Benchmark for Ca4Ir8As7 (P21/m)

Volume
- calculated, r2SCAN: 18.63 Å³/atom
- experiment: 18.55 Å³/atom (diffraction)